Simulation summary

crystal  space group  case  functional  remark  result  experimental value
Fe3Co4  R-3m  -  r2SCAN meta-GGA  -  calculated band gap 0.00 eV  -
BeZnSe2 (beryllium zinc selenide)  P3m1  -  MACE-MPA-0 (machine-learned potential)  -  formation enthalpy -0.72 eV per atom  -
Mn3Rh3Sn2  P4mm  -  RPBE  -  density of states within about 0.2 eV of the Fermi energy 0.980 states/eV per atom; spin polarization ratio near the Fermi energy 2.50 %; largest atomic spin magnetic moment 2.951 μ_B  -
BaPbZr2O6 (barium lead zirconium oxide)  Amm2  -  r2SCAN meta-GGA  -  m_e* 0.66 m_e  -
PZO  P4mm  -2.25% biaxial strain in the (001) plane  DFT (PBE)  -  average high-frequency dielectric constant 5.883  unstrained PbZrO3 (Pbam): electronic permittivity 4.8
delafossite ScCuO2  R-3m  at 1.5 GPa  HSE06 hybrid DFT  -  calculated band gap 3.62 eV  ScCuO2 (3-layer polytype, R-3m) at ambient pressure: optical gap 3.88 eV (powder, UV-vis absorption spectra)
α-cristobalite silica  -  +2.25% shear strain between [110] and [001]  DFT (PBE)  without LO-TO splitting  maximum zone-center phonon frequency (no LO-TO splitting) 1130 cm-1  unstrained SiO2 (P41212): highest zone-centre phonon 1196 cm⁻¹ (powder, infrared spectroscopy)
Ga5AlP6  P3m1  -  DFT (PBE)  -  unit-cell parameter a 3.882 Å; unit cell dimension c 19.18 Å; ρ 3.723 g/cm³; average distance from each atom to its closest neighbor 2.381 Å  -
CdMnS2 (cadmium manganese sulfide)  Cm  -  DFT (PBEsol)  -  unit-cell parameter a 6.948 Å; length of lattice vector b 12.04 Å; unit cell dimension c 6.541 Å; ρ 4.213 g/cm³; average distance from each atom to its closest neighbor 2.417 Å; cell angle beta (conventional cell) 90.03 °  -
RhCo intermetallic  P-3m1  -  PW91  -  magnetization M 0.00 Bohr magnetons per atom  -
Mo3S4Te2  -  two-dimensional crystal, -1.6% uniaxial strain along a shortest lattice vector  PBE0@PBE  doubtful  E_vac − E_VBM 5.42 eV  -
GaAl2PAs2  I-4m2  at 2 GPa  PBE+D3  -  atomic volume 21.8 Å³ per atom  -
ScInSi2O7  C2  -  DFT (PBE)  -  reciprocal of the direction-averaged inverse hole effective mass 2.434 m_e; G_VRH 65.19 GPa; VRH Young's modulus 171.3 GPa; polycrystalline Poisson's ratio ν (Hill average) 0.314; longitudinal sound velocity v_l (polycrystalline) 7.664 km/s  -
SrCd2F6 (strontium cadmium fluoride)  P-3m1  -  DFT (PBEsol)  -  formation enthalpy -2.75 eV per atom  -
ScYAl2O6 (scandium yttrium aluminum oxide)  P4/mmm  -  r2SCAN+rVV10  -  m_e* 0.72 m_e  -
CdMn3Te4 (cadmium manganese telluride)  P-3m1  spins ferromagnetic  DFT (PBE)  -  formation enthalpy -0.10 eV per atom  -
Ge2Sn  P3m1  -  r2SCAN+rVV10  -  density of states within about 0.4 eV of the Fermi energy 0.111 states/eV per atom  -
BaAlGe (barium aluminum germanide)  P-6m2  +2.25% biaxial strain in the (0001) plane, other dimensions held  DFT (PBEsol)  -  calculated band gap 0.00 eV  unstrained BaAlGe (P-6m2): band gap 0 eV (a metal, no gap)
zinc-blende gallium bismuthide  F-43m  -  PBE+D3  -  polycrystalline Poisson's ratio ν (Hill average) 0.278; longitudinal sound velocity v_l (polycrystalline) 3.135 km/s; speed of sound (shear waves, polycrystal) 1.740 km/s; θ_D from elastic constants 180.0 K  -
trigonal GST124  -  +5.4% shear strain between [11-20] and [1-100]  LAK  -  density of states within about 0.2 eV of the Fermi energy 0.358 states/eV per atom  -
manganese bromide  C2/m  +1.6% biaxial strain in the (001) plane, other dimensions held  MS2  -  magnetization M 0.00 Bohr magnetons per atom  -
FeCoNi intermetallic  I4mm  -  DFT-LDA  -  density of states within about 0.2 eV of the Fermi energy 1.204 states/eV per atom; mean magnitude of the group velocity on the Fermi surface 2.565 10⁵ m/s; spin polarization ratio near the Fermi energy -60.18 %; largest atomic spin magnetic moment 2.354 μ_B  -
tetragonal perovskite BTO  -  -  HSE06 hybrid DFT  -  calculated minimum direct energy gap 3.601 eV  smallest direct gap 3.05 eV (298 K, optical absorption)
niobium  Im-3m  -  PET-OMat-S (machine-learned potential)  -  C11 219.5 GPa; C12 144.9 GPa; C44 -7.57 GPa  C11 247 GPa (single crystal, 300 K), C12 135 GPa (single crystal, 300 K), C44 28.7 GPa (bcc, 298 K)
zinc-blende Sn0.5Si0.5  -  Pmm2 order with 100% unlike pairs  DFT (PBE)  -  atomic volume 27.9 Å³ per atom  -
zinc-blende beryllium telluride  -  -  DFT (PBEsol)  -  calculated band gap 1.83 eV  band gap 2.8 eV (zinc blende, 300 K, indirect, optical reflection)
Ga3P3H2  -  two-dimensional crystal  DFT (PBEsol)  -  m_e* 0.13 m_e  -
gallium phosphide  P-6m2  -  DFT (PBEsol)  -  formation enthalpy 0.08 eV per atom  GaP (cubic, F-43m): formation enthalpy -102.5 kJ/mol (298 K)
w-BN  P63mc  +1.6% biaxial strain in the (11-20) plane, other dimensions held  DFT (PBEsol)  -  static dielectric constant ε_0 7.0  unstrained BN (phase not stated): static permittivity 4.1 (bulk material)
Li5PS4Cl2  Amm2  +1.5% uniaxial strain along [010]  HSE06 hybrid DFT  -  calculated band gap 4.01 eV  -
Gd2NiB10  Pbam  -  PBE+U  -  unit-cell parameter a 5.576 Å; length of lattice vector b 11.13 Å; unit cell dimension c 4.162 Å  -
Al4AsSb3  Cm  -  DFT (PBEsol)  -  unit-cell parameter a 14.17 Å; length of lattice vector b 4.280 Å; unit cell dimension c 7.402 Å; ρ 4.119 g/cm³; average distance from each atom to its closest neighbor 2.569 Å; cell angle beta (conventional cell) 100.1 °  -